Computed values

Task: estimate the PET-OMAD-S (machine-learned potential) result for TiCuAl (#71) (remark: without LO-TO splitting).
Answer: highest optical phonon frequency at Γ 382 cm-1

Task: estimate the optPBE-vdW result for Ta2VCo2Ni (#12).
Answer: density of states within about 0.2 eV of the Fermi energy 1.144 states/eV per atom

Q: What does PET-OMat-S (machine-learned potential) give for Sr2ZnGe3 (#8)?
A: The K0 is 35 GPa.

Q: What does HSE06 hybrid DFT give for La2RuGaSb (P4/mmm) (remark: doubtful: it includes the strain energy of another functional's geometry)?
A: The formation energy per atom is -0.79 eV per atom.

Q: What does r2SCAN meta-GGA give for MnCuAl (#129)?
A: The density of states within about 0.2 eV of the Fermi energy is 0.622 states/eV per atom, the Hill-averaged shear modulus GH is 97.95 GPa, the VRH Young's modulus is 248.9 GPa, the second-order elastic constant C11 is 282.1 GPa, the second-order elastic constant C12 is 126.6 GPa and the second-order elastic constant C13 is 149.1 GPa.

Q: What does r2SCAN meta-GGA give for HfCoV2Ge2 (I4mm)?
A: The cell parameter a is 3.638 Å, the length of lattice vector c is 13.67 Å, the D_calc is 8.894 g/cm³, the ⟨dNN⟩ is 2.579 Å and the mean bond length at the Co site for 5-fold coordination is 2.620 Å.

Q: What does r2SCAN meta-GGA give for Li2AcBSe3S (#8)?
A: The lowest Γ-point phonon frequency excluding acoustic modes (imaginary reported as negative) is 80.60 cm-1, the mean clamped-ion dielectric constant is 5.807 and the polarization-averaged long-wavelength refractive index is 2.410.

Task: estimate the HISS result for orthorhombic calcium metagermanate perovskite (+0.5% [001] uniaxial strain).
Answer: calculated band-gap energy 4.82 eV

Q: What does DFT (PBEsol) give for monoclinic KO3Cl (#11)?
A: The mean atomic volume is 17.3 Å³ per atom.
Experiment gives it a volume of 17.05 Å³/atom (diffraction).

Q: What does DSH give for ZrGeO4 (zirconium germanate) (#88) (biaxial ε∥ = -1.5%, (001) plane)?
A: The calculated band-gap energy is 7.22 eV.

Q: What does rigid-ion Morse (force field) give for Cu2O (copper(I) oxide) (#224) (biaxial ε∥ = +3%, (111) plane)?
A: The mean atomic volume is 13.3 Å³ per atom.
Experiment gives unstrained Cu2O (Pn-3m) a volume of 12.97 Å³/atom (diffraction).

Task: estimate the GAM result for RbPN2 (Fd-3m).
Answer: conduction-band effective mass 0.44 m0

Task: estimate the HSE06 hybrid DFT result for Cu8Se3O (#216).
Answer: D_calc 4.967 g/cm³, ⟨dNN⟩ 2.099 Å, cell parameter a 10.06 Å, mean bond length at the O site for 4-fold coordination 1.942 Å and mean bond length at the Se site for 4-fold coordination 2.257 Å

Task: estimate the GAM result for Sr2IrGa (#160).
Answer: density of states within about 0.2 eV of the Fermi energy 0.660 states/eV per atom

Task: estimate the TM result for SrZn2Ag3 (#191).
Answer: density of states within about 0.2 eV of the Fermi energy 0.294 states/eV per atom

Task: estimate the optPBE-vdW result for Mo2InGaO6 (#6) (remark: doubtful).
Answer: spin polarization around the Fermi energy 59.81 %